Simulation summary

| formula | space group | case | theory | result | lab value |
|---|---|---|---|---|---|
| tetragonal ordered Hf0.5Ti0.5N | P4/mmm | - | r2SCAN | cell parameter a 3.111 angstrom; unit-cell parameter c 4.396 angstrom | - |
| trigonal ordered Sc0.5Al0.5N | P3m1 | Zr_{Sc}, sublattice concentration 1/9 | PBE | cell parameter a 3.342 angstrom; unit-cell parameter c 5.239 angstrom; mean dopant–neighbour distance over the 4 closest atoms 2.071 angstrom; volumetric strain based on volume per atom 0.688 % | - |
| rhombohedral ordered In0.25Ga0.75Sb | R3m | Te_{Sb} (site 2 of 4), sublattice concentration 1/16 | PBE | cell parameter a 4.502 angstrom; unit-cell parameter c 43.77 angstrom; mean dopant–neighbour distance over the 4 closest atoms 2.830 angstrom; volumetric strain based on volume per atom 1.198 % | - |
| trigonal Mg3STe2 | P3m1 | Bi_{Te} (site 1 of 2), sublattice concentration 1/8 | PBEsol | cell parameter a 4.321 angstrom; unit-cell parameter c 10.96 angstrom; mean dopant–neighbour distance over the 4 closest atoms 2.820 angstrom; volumetric strain based on volume per atom 0.351 % | - |
| orthorhombic GaIn2P2As | Imm2 | - | LDA | cell parameter a 4.072 angstrom; b 12.17 angstrom; unit-cell parameter c 5.765 angstrom; theoretical density 5.070 g/cc; mean NN distance 2.417 angstrom; closest atom–atom distance 2.338 angstrom | - |
| orthorhombic CuMgP | Pnma | - | PBEsol | cell parameter a 6.461 angstrom; b 3.816 angstrom; unit-cell parameter c 7.034 angstrom; theoretical density 4.551 g/cc; mean NN distance 2.446 angstrom; closest atom–atom distance 2.379 angstrom | a = 6.538, b = 3.839, c = 7.175 Å (powder XRD, on the paper's own axes) |
| rhombohedral Zr2Hf2N3 | R3m | - | PBE | cell parameter a 3.217 angstrom; unit-cell parameter c 31.90 angstrom | - |
| cotunnite-type barium dichloride | - | - | r2SCAN | cell parameter a 7.896 angstrom; b 4.744 angstrom; unit-cell parameter c 9.464 angstrom; theoretical density 3.901 g/cc; mean NN distance 3.126 angstrom; closest atom–atom distance 3.074 angstrom | a = 7.878, b = 4.731, c = 9.415 Å (diffraction, on the paper's own axes), density = 3.86 g/cm³ (orthorhombic, 298 K) |
| trigonal ordered Hf0.5Ti0.5SnS4 | P3m1 | - | PBE+D3(BJ) | cell parameter a 3.583 angstrom; unit-cell parameter c 22.90 angstrom | - |
| trigonal Al2NP | P3m1 | Ge_{N}, sublattice concentration 1/9 | LDA | cell parameter a 3.469 angstrom; unit-cell parameter c 5.853 angstrom; mean dopant–neighbour distance over the 4 closest atoms 2.364 angstrom; volumetric strain based on volume per atom 3.820 % | - |
| rhombohedral HgNa4P2 | R-3m | - | r2SCAN | cell parameter a 4.978 angstrom; unit-cell parameter c 25.55 angstrom | a = 5.008 Å (single crystal, single-crystal X-ray diffraction) |
| monoclinic GaSc5N6 | C2/m | Cd_{Sc} (site 1 of 3), sublattice concentration 1/10 | PBEsol | cell parameter a 16.29 angstrom; b 3.147 angstrom; unit-cell parameter c 5.456 angstrom; mean dopant–neighbour distance over the 6 closest atoms 2.331 angstrom; volumetric strain based on volume per atom 1.395 % | - |